Computed values

Q: What does TASK give for monoclinic GdYO4 (space group C2/m) (C2/m order with 64% unlike pairs)?
A: The largest single-site spin moment (m_max) is 6.744 μB.

Experimentally, SrFeO3 (Pm-3m) has an ordered moment of 2.96 μB (for Fe, at 2 K, by neutron diffraction, on a single crystal).
Task: estimate the PBEsol result for cubic perovskite strontium ferrate(IV) (spins up-up-down).
Answer: largest single-site spin moment (m_max) 2.799 μB, energy relative to the FM-initialized state 211.6 meV per Fe atom, D(E) averaged from about 0.4 eV below to about 0.4 eV above EF 0.431 states/eV per atom and DOS spin polarization near EF -24.05 %

Task: estimate the HSEsol result for orthorhombic MnGa2SbO8 (space group Cmmm) (at 5 GPa).
Answer: largest single-site spin moment (m_max) 2.601 μB

Q: What does HSE06 give for Mn2Pb3Se3Te2 (space group R-3m)?
A: The largest single-site spin moment (m_max) is 4.573 μB.

Q: What does r2SCAN+SOC give for Mn2RhSe4 (space group C2/m) (spins up-up-down)?
A: The largest single-site spin moment (m_max) is 3.643 μB and the maximum absolute local orbital moment is 0.018 μB.

Q: What does PBEsol give for orthorhombic rubidium tetrafluoromanganate(II) (Rb2MnF4) (space group Fmmm)?
A: The largest single-site spin moment (m_max) is 4.385 μB.

Q: What does rVV10 give for tetragonal Ag2MnGeS4 (space group I-4) (spins parallel)?
A: The largest single-site spin moment (m_max) is 4.124 μB.

Q: What does optB88-vdW give for CrSn3 (space group I4/mmm) (remark: doubtful: differences from other cells or methods may come from unequal k-meshes, smearings or other settings)?
A: The largest single-site spin moment (m_max) is 3.763 μB.

Q: What does PBEsol+SOC give for monoclinic TiVPtS6 (space group Cm) (-3% biaxial strain in the (010) plane)?
A: The largest single-site spin moment (m_max) is 0.942 μB and the maximum absolute local orbital moment is 0.028 μB.

Task: estimate the PBEsol+U result for trigonal BaAl2Mn2O8 (space group P-3).
Answer: largest single-site spin moment (m_max) 2.968 μB

In experiments on FeF2 (rutile, P42/mnm), the ordered moment is 3.93 μB (single crystal, for Fe, high-energy nonresonant magnetic x-ray diffraction).
Task: estimate the TM result for tetragonal iron(II) fluoride (FeF2) (space group I4/mmm).
Answer: largest single-site spin moment (m_max) 3.650 μB

Task: estimate the PBEsol result for rhombohedral SrB2MnO6 (space group R-3) (spins 120° spiral).
Answer: largest single-site spin moment (m_max) 2.702 μB and energy relative to the ferromagnetically initialized state 7.488 meV per Mn atom

Task: estimate the HSE06 result for tetragonal Sr2NiSeO6 (space group I4/m) (remark: not the ground state).
Answer: largest single-site spin moment (m_max) 1.745 μB

Q: What does PBEsol give for rhombohedral MnZrO3 (space group R3c) (+1.5% biaxial strain in the (0001) plane)?
A: The largest single-site spin moment (m_max) is 4.315 μB, the strain energy is 4.335 meV/atom and the average in-plane stress (tensile positive) is 4.111 GPa.

Q: What does PBEsol+U give for EuHCl (space group P4/nmm) (-0.5% uniaxial strain along [110])?
A: The largest single-site spin moment (m_max) is 6.774 μB.

Experimentally, Sr2La2NiW2O12 (R-3) at ambient pressure has an ordered moment of 1.84 μB (for Ni, 1.7 K, neutron powder diffraction).
Task: estimate the BLYP result for rhombohedral Sr2La2NiW2O12 (space group R-3m) (at 20 GPa).
Answer: largest single-site spin moment (m_max) 1.512 μB